Computed values

At the PBE level, diamond-cubic Ge in Fd-3m shows a volume of 24.0 A^3/atom. When it is measured, the volume is 22.64 Å³/atom (298 K, diffraction).
According to PBEsol, silicon incorporated on the arsenic sublattice (Si(As)) in Ga4P2AsSb in R3m (on 1 of 4 sublattice sites) has a computed energy of the lowest unoccupied state relative to the highest occupied state of 0.000 eV.
At the LDA level, a freestanding sheet of BiSbI6 in P312 (1 ML) shows an energy of cleavage of 0.21 J/m^2.
At the PBEsol level, a neutral Al vacancy in rhombohedral AlLaO3 in R-3c (40-atom cell) (remark: doubtful) shows a total spin magnetic moment of the cell of 3 μ_B.
At the PBE level, C14 TaCo2 shows a magnetic moment per atom of 0.28 μB per atom.
At the PBEsol level, the (11-20) surface of InGaS3 in R3c (6.4 Å film) shows an IP of 6.17 eV.
At the CHGNet 0.3.0 (machine-learned potential) level, NbRu2Al in P4/mmm shows a volume of 14.8 A^3/atom. In experiments on NbRu2Al (Fm-3m), the volume is 14.43 Å³/atom (diffraction).
According to r²SCAN+rVV10, a sheet of MnPS3 in C2/m (1 layer) (remark: not the ground state) has an energy of cleavage of 0.26 J/m^2.
According to PBE, neutral fluorine in an interstitial position (F(i)) in cotunnite-type CaH2 (calculated in a cell of 24 atoms) has a total spin magnetic moment of the cell of 1 μ_B and a maximum site-projected spin moment of 0.071 μ_B.
At the PBE level, the (11-20) surface plane of TiMoN2 in P-6m2 (film 8.6 angstroms in thickness) (remark: doubtful: it includes the strain energy of another functional's geometry) shows a surface energy σ of 2.09 J/m^2.
At the HSE06@PBE level, the (0001) surface of corundum-type In2O3 in R-3c (4.9 Å film) shows an IP of 6.68 eV. In experiments on In2O3 (Ia-3), the ionisation energy is 8.15 eV.
At the PBEsol level, neutral copper in an interstitial position (Cu(i)) in quartz (SiO2) in P3_221 (calculated in a cell of 27 atoms) shows a total spin magnetic moment of the cell of 1 μ_B and a maximum site-projected spin moment of 0.238 μ_B.
According to PBEsol, indium incorporated on the palladium sublattice (In(Pd)) in kotulskite (PdTe) in P6_3/mmc (on 1 of 16 sublattice sites) has a D(E) averaged from about 0.4 eV below to about 0.4 eV above EF of 0.510 states/eV per atom.
According to PET-OMat-S (machine-learned potential), neutral interstitial zirconium (Zr(i)) in ZrTiSe4 in P2/m (24-atom supercell at +2.4% equibiaxial strain parallel to (100), pure elements as reservoirs) (remark: doubtful: it includes the strain energy of another functional's geometry) has a ΔEf of -1.69 eV.
According to PBE, chromium incorporated on the iron sublattice (Cr(Fe)) in Fe2Ni in I4/mmm (-2% biaxial strain in the (001) plane, 1/18 doping) (remark: doubtful) has a cell length a of 2.439 Å, a unit-cell parameter c of 11.28 Å, a doped-site bond distance d_avg, averaged over the 12 nearest neighbours of 2.519 Å and a ΔV_atom/V_atom of -0.115 %.
At the PBE+D3(BJ) level, neutral zirconium on the molybdenum site (Zr(Mo)) in ZrMoS3Te in P3m1 (calculated in a cell of 24 atoms) shows an average nearest-neighbor outward relaxation at the defect site of 0.086 Å and a greatest distance moved by any host atom of 0.092 Å.